Calculated properties

[DFT (r2SCAN)] hexagonal Y₃AgZn₃Si₂ (#189): volume = 19.4 Å³ per atom
[DFT (PBEsol)] orthorhombic Mg₃Se₂Te (#44): volume = 28.4 Å³ per atom
[DFT (r2SCAN)] tetragonal MgCd₄Se₅ (#119): volume = 28.3 Å³ per atom
[DFT (PBEsol)] tetragonal MgFeO₂ (#123): volume = 9.5 Å³ per atom
[DFT (PBEsol)] YLuB2 (P-1): volume = 16.9 Å³ per atom
[hybrid DFT (HSE06)] tetragonal MgSc₃Cu₂ (#123): volume = 19.5 Å³ per atom
[vdW-DF3-opt2] orthorhombic VGa (#63): volume = 13.9 Å³ per atom
[TM] B19 VPt (#51): volume = 13.9 Å³ per atom; vs measured: VPt (P4/mmm): volume 14.08 Å³/atom (diffraction)
[DFT (PBEsol)] cubic strontium hexafluorozirconate (SrZrF₆) (#225) (remark: doubtful): volume = 21.5 Å³ per atom
[DFT (PBEsol)] trigonal Mg₅ZnTe₆ (#162), +1% strain applied along the [0001] axis: volume = 25.4 Å³ per atom
[r²SCAN+rVV10] tetragonal ZrPtGe₂ (#129): volume = 17.2 Å³ per atom
[BEEF-vdW] cubic PdNiIn₂ (#225): volume = 17.3 Å³ per atom
[MS0] hexagonal TiCu₂Ga (#194): volume = 13.6 Å³ per atom
[HISS] cubic Fr₂BaSrF₆ (#225): volume = 24.0 Å³ per atom
[PET-OMat-S (machine-learned potential)] trigonal CaMoAsO₆ (#149): volume = 12.9 Å³ per atom
[DFT (LDA)] trigonal ZrGeC₂ (#156): volume = 14.0 Å³ per atom